PET-OMat-S (machine-learned potential) run on NaCrSe2 [R-3m], +4.5% shear strain between [0001] and [1-100] finished: lowest optical phonon frequency at Γ (imaginary shown as negative) = 94.70 cm-1
PBEsol run on BiLiO3 [R-3c, No. 167] finished: lowest optical phonon frequency at Γ (imaginary shown as negative) = -171.1 cm-1
PET-MAD-S 1.6 (machine-learned potential) run on PbSe6Sn2Sr [Imm2, No. 44] finished: lowest optical phonon frequency at Γ (imaginary shown as negative) = -60.08 cm-1
PET-OMAD-S (machine-learned potential) run on Ge11Si [P3m1, No. 156] finished: lowest optical phonon frequency at Γ (imaginary shown as negative) = 39.55 cm-1
rev-vdW-DF2 run on BN [P-6m2, No. 187], ε_biax = +1.5% in the (0001) plane finished: lowest optical phonon frequency at Γ (imaginary shown as negative) = 54.22 cm-1
PBEsol run on B11 TiAg [P4/nmm] finished: lowest optical phonon frequency at Γ (imaginary shown as negative) = 142.6 cm-1
PBEsol run on B6N5P [R3, No. 146] finished: lowest optical phonon frequency at Γ (imaginary shown as negative) = 371.2 cm-1, average high-frequency dielectric constant = 5.665, long-wavelength refractive index n∞ averaged over polarisation directions = 2.380, linear birefringence (e-ray index minus o-ray index) = 0.051
rVV10 run on Br3NbO [C2/m, No. 12] finished: lowest optical phonon frequency at Γ (imaginary shown as negative) = 31.26 cm-1
MACE-MPA-0 (machine-learned potential) run on AsIn6N3P2 [P3m1, No. 156] finished: lowest optical phonon frequency at Γ (imaginary shown as negative) = 25.38 cm-1
PET-OMat-S (machine-learned potential) run on AsCu2PSn [P4mm, No. 99] finished: lowest optical phonon frequency at Γ (imaginary shown as negative) = 53.94 cm-1
r2SCAN run on HfSn3S8 [R-3m] finished: lowest optical phonon frequency at Γ (imaginary shown as negative) = 40.43 cm-1
PET-OMat-S (machine-learned potential) run on AlAs3In2 [I-4m2, No. 119], ε_biax = -1.2% in the (110) plane finished: lowest optical phonon frequency at Γ (imaginary shown as negative) = 50.05 cm-1
PET-MAD-S 1.6 (machine-learned potential) run on In5P4Sb [Imm2] finished: lowest optical phonon frequency at Γ (imaginary shown as negative) = 44.50 cm-1
PBE run on beta-N4Si3, +0.5% uniaxial deformation along [0001] finished: lowest optical phonon frequency at Γ (imaginary shown as negative) = 175.8 cm-1, average high-frequency dielectric constant = 4.273, long-wavelength refractive index n∞ averaged over polarisation directions = 2.067, linear birefringence (e-ray index minus o-ray index) = 0.025; vs lab value: unstrained N4Si3 (P63/m): electronic permittivity 4; unstrained N4Si3 (β, P63/m): refractive index 2.05 (at 589 nm, in the basal plane)
PET-OMAD-S (machine-learned potential) run on Cd2Se3Zn [I-4m2, No. 119] finished: lowest optical phonon frequency at Γ (imaginary shown as negative) = 41.49 cm-1
vdW-DF-cx run on 2H-SnS2 [P-3m1] finished: lowest optical phonon frequency at Γ (imaginary shown as negative) = 198.7 cm-1